DFT results

AgBHg2S4 in #31 was studied in HSE06, where its theoretical least direct gap equals 1.64 eV and its theoretical band gap with spin-orbit coupling equals 1.63 eV.
O8Sr2Ti3 in #65 was studied in r²SCANh, where its theoretical least direct gap equals 3.11 eV, its theoretical band gap with spin-orbit coupling equals 2.78 eV, its density equals 4.93 g/cm³ and its energy above competing phases equals 41 meV/atom.
Within HSE06, MoSTe in #164 is found to have a theoretical least direct gap of 1.80 eV.
Within HSE06, AlGeSe in #166 is found to have a theoretical least direct gap of 1.40 eV, a theoretical band gap with spin-orbit coupling of 1.30 eV, a density of 3.79 g/cm³ and an energy above competing phases of 3 meV/atom.
Y3VO6 in Cmc21 was studied in HSE06, where its theoretical least direct gap equals 3.08 eV and its theoretical band gap with spin-orbit coupling equals 3.08 eV.
chalcopyrite CuGaSe2 in #122 was studied in HSE06, where its theoretical least direct gap equals 1.35 eV and its theoretical band gap with spin-orbit coupling equals 1.29 eV. Experiment gives it a band gap of 1.65 eV (optical absorption) and a band gap of 1.68 eV (bulk).
Within HSE06, AlCl3 in #12 is found to have a theoretical least direct gap of 6.67 eV.
Within r²SCANh, O6SbScZn2 in #146 is found to have a theoretical least direct gap of 4.16 eV, a theoretical band gap with spin-orbit coupling of 4.01 eV, a density of 5.90 g/cm³ and an energy above competing phases of 46 meV/atom.
Gd2O7Si2 in #14 was studied in HSE06, where its theoretical least direct gap equals 6.43 eV and its theoretical band gap with spin-orbit coupling equals 6.27 eV.
spinel CuInS4Sn in #74 was studied in HSE06, where its theoretical least direct gap equals 1.50 eV and its theoretical band gap with spin-orbit coupling equals 1.31 eV. In experiments on CuInS4Sn (I-4), the band gap is 1.4 eV (nanostructure, UV-vis absorption). In experiments on CuInS4Sn (alloy, Fd-3m), the band gap is 1.52 eV (UV-vis-NIR spectroscopy).
AlCuHg2Te4 in #31 was studied in HSE06, where its theoretical least direct gap equals 1.01 eV and its theoretical band gap with spin-orbit coupling equals 0.77 eV.
Within HSE06, H7Mn4 in #194 is found to have a theoretical least direct gap of 2.18 eV.
CdMgO4Zn2 in #121 was studied in HSE06, where its theoretical least direct gap equals 2.48 eV.
chalcopyrite ZnGeSb2 in I-42d was studied in r²SCAN+rVV10, where its theoretical least direct gap equals 0.23 eV.
PaTaO5 in Pbcm was studied in HSE06, where its theoretical least direct gap equals 4.18 eV and its theoretical band gap with spin-orbit coupling equals 4.15 eV.
ordered BaSe0.75S0.25 in #139 was studied in r²SCAN+rVV10, where its theoretical least direct gap equals 2.34 eV.
Within HSE06, defect chalcopyrite ZnGa2Te4 in I-4 is found to have a theoretical least direct gap of 1.99 eV. When it is measured, the band gap is 1.35 eV (defect chalcopyrite, 298 K).
Cu2MoO5 in #12 was studied in HSE06, where its theoretical least direct gap equals 3.16 eV.
Within HSE06, CdCu2SSe3Si in #8 is found to have a theoretical least direct gap of 1.69 eV, a density of 5.10 g/cm³ and an energy above competing phases of 6 meV/atom.
Within HSE06+D3, LaCuOS in P4/nmm is found to have a theoretical least direct gap of 2.88 eV, a density of 6.47 g/cm³ and an energy above competing phases of -64 meV/atom. Experiment gives it a band gap of 3.1 eV and a density of 6.14 g/cm³ (measured density).
Within HSE06, Ca2O3Zn in #36 is found to have a theoretical least direct gap of 4.20 eV.
Within HSE06, zinc-blende TeZn is found to have a theoretical least direct gap of 2.32 eV. When it is measured, the band gap is 2.39 eV (2 K).
Within HSE06, B3O6Sc in #5 is found to have a theoretical least direct gap of 6.51 eV.
Within HSE06, Ca6TiO8 in Fm-3m is found to have a theoretical least direct gap of 5.20 eV.